Computed values

Calculations on ordered PSe₀.₅S₀.₅ (Cmc2₁) with r²SCAN+D4 yield an average volume per atom of 27.5 Å³ per atom. With r²SCAN, we obtain for NaAuSO₄ (C2/c) an average volume per atom of 14.5 Å³ per atom. With r²SCAN+rVV10, we obtain for Bi₂Se₂S (R3̄m) an average volume per atom of 28.1 Å³ per atom. With r²SCAN+rVV10, we obtain for KFeN (P4/nmm) an average volume per atom of 22.5 Å³ per atom. With r²SCAN+U, we obtain for Rb₂CrBr₂Cl₂ (Cmce) an average volume per atom of 31.4 Å³ per atom. Calculations on KIrCl₄F₂ (C2/c) with r²SCAN yield an average volume per atom of 25.7 Å³ per atom. Calculations on BaSrSn₄As₄ (P3̄m1) with HSE yield an average volume per atom of 30.6 Å³ per atom. Calculations on Ca₃Tm (P6₃/mmc) with GGA-PBE yield an average volume per atom of 38.3 Å³ per atom. With r²SCAN, we obtain for KCuCoS₂ (I4̄m2) an average volume per atom of 19.6 Å³ per atom. Calculations on Na2CaSnSe4 (P2/m) with r²SCAN+rVV10 yield an average volume per atom of 24.7 Å³ per atom. With GGA-PBE, we obtain for EuRhSi (P4/nmm) an average volume per atom of 20.4 Å³ per atom. With GGA-PBE, we obtain for NaSrP (P-62m) an average volume per atom of 25.6 Å³ per atom. With r²SCAN, we obtain for CsS (Immm) an average volume per atom of 43.1 Å³ per atom. Experimentally, CsS (Immm) has a volume of 43.97 Å³/atom (diffraction). Calculations on Mn₂NiCuAs₂ (P4̄m2) with r²SCAN yield an average volume per atom of 15.6 Å³ per atom. Calculations on chromium gallium carbide MAX phase (ISPIN = 1) with r²SCAN yield an average volume per atom of 10.9 Å³ per atom. With r²SCAN+rVV10, we obtain for Pm₄N₂Se₃ (C2/m) an average volume per atom of 24.6 Å³ per atom. Calculations on AcTe₂S (Cmcm) with rev-vdW-DF2 yield an average volume per atom of 30.1 Å³ per atom. Calculations on HoYO₂Br₂ (P4/n) with r²SCAN+rVV10 yield an average volume per atom of 21.7 Å³ per atom. With r²SCAN+U, we obtain for Ag₂Mn₃O₈ (C2/m) an average volume per atom of 11.3 Å³ per atom. Calculations on K₂SiP₂ (Ibam) with r²SCAN+rVV10 yield an average volume per atom of 26.6 Å³ per atom. Calculations on KCu₃PdO₆ (R3̄m) with r²SCAN yield an average volume per atom of 17.3 Å³ per atom. With HSE, we obtain for lead tetrafluoride (PbF₄) (I4/mmm) an average volume per atom of 15.9 Å³ per atom. As measured, PbF4 (I4/mmm) has a volume of 14.48 Å³/atom (diffraction). With r²SCAN, we obtain for LaFeNi₄ (Cmmm) an average volume per atom of 14.4 Å³ per atom. With HSE, we obtain for Zn₂Hf₃Ta₂O₁₃ (P1) (ISPIN = 1) an average volume per atom of 11.1 Å³ per atom.